Calculated properties

K4Ta3NbO12 (space group Im-3m) by DFT (LDA) → relative permittivity εr (electronic contribution, averaged over directions) 5.838, n_avg (long-wavelength limit, mean over directions) 2.416, birefringence Δn (ne − no) 0.000 [measured: KTa0.75Nb0.25O3 (alloy, Pm-3m): refractive index 2.2587 (at 633 nm)]
ZrPd2Sb (space group P63/mmc) by r2SCAN+rVV10 → average DOS within approximately ±0.2 eV of the Fermi level 0.570 states/eV per atom
Ga2Al5Sb7 (space group R3m) by DFT-HSE06 → calculated Eg 1.29 eV
Gd2CN2O2 (space group P-3m1) by DFT-r2SCAN → calculated Eg 3.97 eV
Cs2PbO2 (space group P-1) by B3PW91 → calculated Eg 3.14 eV
Hf2NiCu3AlGa (space group P3m1) by vdW-DF-C09 → average DOS within approximately ±0.4 eV of the Fermi level 0.430 states/eV per atom
AgBr3 (space group R-3m) by PET-OMat-S (machine-learned potential) → single-crystal elastic constant C44 0.93 GPa, Voigt-Reuss-Hill Poisson ratio ν_VRH 0.428
ordered In0.5Al0.5S (space group I-42d) by DFT (LDA) (remark: doubtful: it relaxed to a cell whose proportions differ from the given one's by over 8%) → V/N 22.6 Å3/atom